Computed values

LiYNCl (R3m, no. 160) was studied in SCAN, where its calculated largest energy gap near the Fermi level equals 3.925 eV and its calculated highest occupied to lowest unoccupied eigenvalue gap equals 3.925 eV.
Measurements on undoped ZnS0.5Te0.5 (alloy) find a band gap of 2.36 eV. Within PBE0@PBE, substitutional selenium on the sulfur site (Se_S) in Zn2STe (R3m, no. 160) (1 in 7) is found to have a calculated largest energy gap near the Fermi level of 1.830 eV and a calculated highest occupied to lowest unoccupied eigenvalue gap of 1.830 eV.
In experiments on NiPS3 (C2/m), the band gap is 1.6 eV. NiPS3 (C2/m) was studied in PBE+D3(BJ), where its calculated largest energy gap near the Fermi level equals 0.450 eV and its calculated highest occupied to lowest unoccupied eigenvalue gap equals 0.450 eV.
In experiments on undoped Al4C3 (R-3m), the band gap is 3.0 eV (approximate value). Within rSCAN, substitutional mercury on the aluminum site (Hg_Al) (site 1 of 2) in rhombohedral aluminum carbide (1 in 16) is found to have a calculated largest energy gap near the Fermi level of 0.806 eV and a calculated highest occupied to lowest unoccupied eigenvalue gap of 0.000 eV.